formula  symmetry  system  functional  result  observed
Si₃Ge₂Sn  P3m1  -  PET-OMAD-S (machine-learned potential)  elastic constant C44 28.47 GPa; Poisson's ratio ν_H in the Hill approximation 0.287; estimated Vickers hardness (empirical correlation) 5.123 GPa; longitudinal sound speed in the polycrystalline material 5.208 km s⁻¹; shear sound speed (polycrystalline) 2.848 km s⁻¹; θ_D from elastic constants 332.3 K  -
rhombohedral barium titanium oxide  R3m  neutral V_Ba, 35-atom cell  DFT (PBEsol)  highest spin magnetic moment among all atomic sites 0.112 μ_B  -
fcc gold  -  Al_Au, 1 in 27  DFT (PBEsol)  a-axis length 4.098 Å; average of the 12 shortest interatomic distances from the doping site 2.860 Å; volumetric strain based on volume per atom -0.408 %  -
GeS2  P42/nmc  -  PBE+D3(BJ)  a-axis length 3.488 Å; lattice parameter c 10.79 Å; crystallographic density D_x 3.461 g/cm3; mean NN distance 2.253 Å; mean interlayer d-spacing 5.393 Å  a = 3.469, c = 10.975 Å (powder, Rietveld refinement); GeS2 (orthorhombic, Fdd2): density = 2.94 g/cm³ (single crystal)